At the PBEsol+SOC level, Ni2SiO4 (Fd-3m) (at 10 GPa) shows a maximum atom-resolved spin moment of 1.547 Bohr magnetons and a max. abs. orbital moment on a single atom of 0.135 Bohr magnetons. Experiment gives Ni2SiO4 (Pnma) an ordered moment of 2.08 μB (for Ni, the larger of two sites' moments, at 2 K, by neutron diffraction, on a powder). At the r²SCAN level, MnAs₂O₆ (P3̄1m, No. 162) (parallel magnetic moments) shows a maximum atom-resolved spin moment of 4.489 Bohr magnetons. At the vdW-DF-cx level, the iron iodide FeI₃ (R3̄, No. 148) shows a maximum atom-resolved spin moment of 3.449 Bohr magnetons. According to r²SCAN, VWMoSe6 (P3m1) has a maximum atom-resolved spin moment of 1.086 Bohr magnetons. At the HSE06 level, MnN₂Se₂ (P3̄m1, No. 164) (+1.5% isotropic strain within the (0001) plane) shows a maximum atom-resolved spin moment of 3.712 Bohr magnetons. At the PBEsol+SOC level, the chromium arsenide CrAs₂ (Pnnm, No. 58) (remark: not the ground state) shows a maximum atom-resolved spin moment of 2.301 Bohr magnetons and a max. abs. orbital moment on a single atom of 0.017 Bohr magnetons. At the HSE06 level, the strontium hafnium nickel oxide Sr₂HfNiO₆ (P4/mmm, No. 123) (-2.25% isotropic strain within the (110) plane) shows a maximum atom-resolved spin moment of 0.920 Bohr magnetons. According to HSE12s, CaFeSb2O6 (R3) has a maximum atom-resolved spin moment of 3.716 Bohr magnetons. According to r²SCAN+D3(BJ), the vanadium bromide VBr₃ (C2/m, No. 12) (FM spin arrangement) has a maximum atom-resolved spin moment of 1.907 Bohr magnetons. At the HSE06 level, the potassium rhodium fluoride KRhF₆ (R3̄, No. 148) (-1% isotropic strain within the (101̄0) plane) shows a maximum atom-resolved spin moment of 1.357 Bohr magnetons. According to vdW-DF, CrMn2I6 (C2/m) (+1% biaxial strain in the (001) plane) has a maximum atom-resolved spin moment of 4.499 Bohr magnetons. At the DSH level, AgGdOSe (P4/nmm, No. 129) shows a maximum atom-resolved spin moment of 6.933 Bohr magnetons. According to HSE06, NiO (I4/mmm) (spins 120° spiral) has a maximum atom-resolved spin moment of 1.674 Bohr magnetons. Experimentally, NiO (rock salt, Fm-3m) has an ordered moment of 2 μB (for Ni). At the LDA level, CuCrO2 (P63/mmc) (-1.5% biaxial strain in the (0001) plane) shows a maximum atom-resolved spin moment of 2.614 Bohr magnetons. In the lab, unstrained CuCrO2 (R-3m) shows an ordered moment of 2.8 μB (single crystal, for Cr, 5 K, neutron diffraction). According to LDA, CrZn intermetallic (P4/nmm, No. 129) (up-up-down-down antiferromagnetic order) has a maximum atom-resolved spin moment of 0.000 Bohr magnetons and an energy relative to the ferromagnetically initialized state of 0.000 meV per Cr atom. At the r²SCAN level, Co₄Fe₄SiGe₃ (Cm, No. 8) (remark: doubtful: this method may have relaxed the cell to another structure than the given one) shows a maximum atom-resolved spin moment of 2.896 Bohr magnetons. At the PBEsol level, FeBaSeO₆ (C2, No. 5) (up-up-down-down antiferromagnetic order) shows a maximum atom-resolved spin moment of 1.631 Bohr magnetons and a total energy with respect to the ferromagnetically initialised state of 19.25 meV per Fe atom. At the HISS level, the indium iron gallium fluoride InFeGaF₆ (C2, No. 5) (up-up-down-down antiferromagnetic order) shows a maximum atom-resolved spin moment of 3.504 Bohr magnetons and a total energy with respect to the ferromagnetically initialised state of -0.075 meV per Fe atom. According to PBEsol, the barium manganese tungsten oxide Ba₂MnWO₆ (I4/mmm, No. 139) (remark: not the ground state) has a maximum atom-resolved spin moment of 4.316 Bohr magnetons. Measurements on Ba2MnWO6 (Fm-3m) find an ordered moment of 4.5 μB (for Mn, give or take 0.1, at 2 K, by neutron diffraction, on a powder). According to PBEsol, GdOCl (P4/nmm) (-3% uniaxial strain along [001]) has a maximum atom-resolved spin moment of 6.781 Bohr magnetons, a strain-induced change in total energy of 3.639 meV/atom and an axial stress under uniaxial loading (tensile positive) of -2.275 GPa. At the LDA level, the cesium manganese vanadium fluoride CsMnVF₆ (P312, No. 149) shows a maximum atom-resolved spin moment of 4.555 Bohr magnetons. At the HSE06 level, the sodium manganese chloride Na₃MnCl₅ (I4/mcm, No. 140) shows a maximum atom-resolved spin moment of 4.469 Bohr magnetons. According to HSE06, NiB2O4 (C2/c) (spins up-down-up-down) has a maximum atom-resolved spin moment of 1.740 Bohr magnetons and a total energy relative to the ferromagnetically initialised calculation of -0.560 meV per Ni atom. At the BEEF-vdW level, ZnCoBa₂O₂S₂ (P3m1, No. 156) shows a maximum atom-resolved spin moment of 2.386 Bohr magnetons and a 50th-percentile optical transition energy of 5.338 eV. According to LDA, the silver thallium manganese telluride AgTlMnTe₂ (F222, No. 22) has a maximum atom-resolved spin moment of 3.936 Bohr magnetons. At the LDA level, RbCrTeO6 (P312) shows a maximum atom-resolved spin moment of 0.919 Bohr magnetons. According to r²SCAN, O (P4₂/mnm, No. 136) has a maximum atom-resolved spin moment of 0.661 Bohr magnetons. According to r²SCAN+rVV10, CoC₄N₂H₄Br₂ (Cmmm, No. 65) has a maximum atom-resolved spin moment of 0.986 Bohr magnetons. According to HSE06, the manganese mercury telluride MnHgTe₂ (R3̄m, No. 166) (noncollinear tetrahedral spin configuration) has a maximum atom-resolved spin moment of 3.914 Bohr magnetons. According to r²SCAN, the niobium vanadium fluoride NbVF₆ (I4/mmm, No. 139) (+2% isotropic strain within the (110) plane) has a maximum atom-resolved spin moment of 2.518 Bohr magnetons. At the MVS level, the calcium ruthenium bismuth oxide Ca₂RuBiO₆ (Fm3̄m, No. 225) shows a maximum atom-resolved spin moment of 2.264 Bohr magnetons. At the PBEsol+SOC level, the lithium iridium oxide Li₅IrO₄ (C2/m, No. 12) shows a maximum atom-resolved spin moment of 0.502 Bohr magnetons and a max. abs. orbital moment on a single atom of 0.227 Bohr magnetons.